Computed values

MoSi2-type Hf2Cu in I4/mmm | PET-OMAD-S (machine-learned potential) | formation energy from the elements -0.16 eV per atom
HfTeS2 in P21/m, No. 11, sheet, 1L | PBE+D3(BJ) | calculated band-gap energy 0.00 eV
TaNbAl6 in C2/m, neutral Al vacancy (next to 8 Al, 2 Nb and 2 Ta), 24-atom cell, from the pure elements | LDA (remark: doubtful: it includes the strain energy of another functional's geometry) | E_f 2.53 eV
NbPSe in Immm, (001) surface, 6.2 Å film | PBEsol | calculated band-gap energy 0.00 eV
MgTe in Fm-3m, neutral Te vacancy, 54-atom cell, Te-rich | PBE | E_f 2.49 eV
PbSn2Si(11-20) surface in R3m, No. 160, 6.7 Å thick | PBE+SOC | WF 4.38 eV
Sn8AuPd in C2, No. 5, neutral interstitial hydrogen (H_{i}), 30-site supercell, all Δμ = 0 relative to the elemental phases | PBE | E_f 0.71 eV
AlInCdS4 in R3m, No. 160, sheet, 1L | LDA (remark: doubtful) | ionization potential 5.50 eV
In2AsSb(11-20) surface in P3m1, No. 156, 4.5 Å thick | PBE | γ_surf 0.28 J m⁻²
GeAsSe in Pnna | HSE06+D3(BJ) | calculated band-gap energy 2.01 eV
BiSb3Te6 in Cm, No. 8, sheet, 3-layer-thick film | HSE06 | ionization potential 4.77 eV
AlGa3O6 in R3, No. 146, indium on the aluminum site (In_{Al}), substitution level 1/4 | PBE | lattice parameter along the a axis 5.053 angstrom | cell parameter along the c axis 13.64 angstrom | avg. dopant–NN distance (6 neighbors) 2.149 angstrom | change in average atomic volume 3.079 %
NbNaSeS(11-20) surface in P-6m2, No. 187, 8.5 Å thick | HSEsol | ionization potential 4.05 eV
BiSn in Imm2, No. 44, biaxially strained by +2.4% in the (100) plane | PBEsol | lattice parameter along the a axis 5.843 angstrom | lattice parameter b 6.233 angstrom | cell parameter along the c axis 3.314 angstrom
SnTiSe4 in C2/m, No. 12, sheet, 3-layer-thick film | rev-vdW-DF2 | density of states N(E) averaged over approximately EF ± 0.2 eV 0.318 states/eV per atom
Zn3CdO4 in P3m1, No. 156, neutral vacant cadmium site (Va_{Cd}), calculated in a cell of 32 atoms | HSEsol | calculated largest eigenvalue gap in the neighborhood of the Fermi level 0.841 eV | calculated electronic gap between occupied and empty levels 0.393 eV | net magnetic moment of the simulation cell (spin only) 2 μ_B | highest spin moment of any atom 0.555 μ_B [experimental value: Zn3CdO4 (alloy, P63mc): band gap 2.46 eV (film, near-band-edge luminescence)]
InScAl2O6 in P21/c, (001) surface, 10.3 Å film | r2SCAN | ionization potential 7.01 eV
Si2CGe in R3m, (11-20) surface, 3.6 Å film | PW91 | electron affinity 4.04 eV
Hf4N3(100) surface in I4/mmm, No. 139, 9.0 Å thick | PBEsol | γ_surf 1.79 J m⁻²
Ge2STe(11-20) surface in R3m, No. 160, 4.0 Å thick | HSE06@PBE | calculated band-gap energy 1.45 eV
Pb2TiBeCa in P4/nmm, No. 129 | SevenNet-0 (machine-learned potential) | formation energy from the elements 0.00 eV per atom
WSiC2(11-20) surface in P3m1, No. 156, 4.6 Å thick | PBEsol | WF 4.49 eV
TiPdSi2 in Pmn21, (100) surface, 7.8 Å film | MACE-MPA-0 (machine-learned potential) | γ_surf 1.34 J m⁻²
Li5TlIn in R3m, (11-20) surface, 4.6 Å film | LDA | nearest-neighbor distance averaged over all atoms 2.716 angstrom | slab thickness between the outermost nuclei 2.767 angstrom | minimum interatomic distance 2.686 angstrom
Cr4S3Se3 in R3, neutral Cr vacancy (site 3 of 4), 30-atom cell | r2SCAN | calculated electronic gap between occupied and empty levels 0.000 eV
α-VSO5 in P4/n, No. 85 | HSE06 (remark: doubtful) | calculated largest eigenvalue gap in the neighborhood of the Fermi level 3.247 eV
SnSc2O5, (001) film, ≈10-Å-thick layer with the outermost O substituted by Se, indices in the ordered crystal's lattice basis | PBEsol (remark: doubtful) | WF 5.43 eV
NbTaCN(11-20) surface in R-3m, No. 166, 7.8 Å thick | PBEsol | γ_surf 3.03 J m⁻²
Al2GaP2As in P3m1, (11-20) surface, 5.9 Å film | PBE+D3(BJ) | electron affinity 5.13 eV
MoWN2(11-20) surface in P3m1, No. 156, 8.7 Å thick | PBE (remark: doubtful: it includes the strain energy of another functional's geometry) | γ_surf 1.27 J m⁻²
Y2Al2GeSi in Amm2, (010) surface, 8.0 Å film | PBE (remark: doubtful: it includes the strain energy of another functional's geometry) | γ_surf 1.25 J m⁻²
Co2Hf in Fd-3m, No. 227, neutral vacant hafnium site (Va_{Hf}), Hf-rich limit, 24-atom supercell | PBE+rVV10L (remark: doubtful: it includes the strain energy of another functional's geometry) | E_f 2.06 eV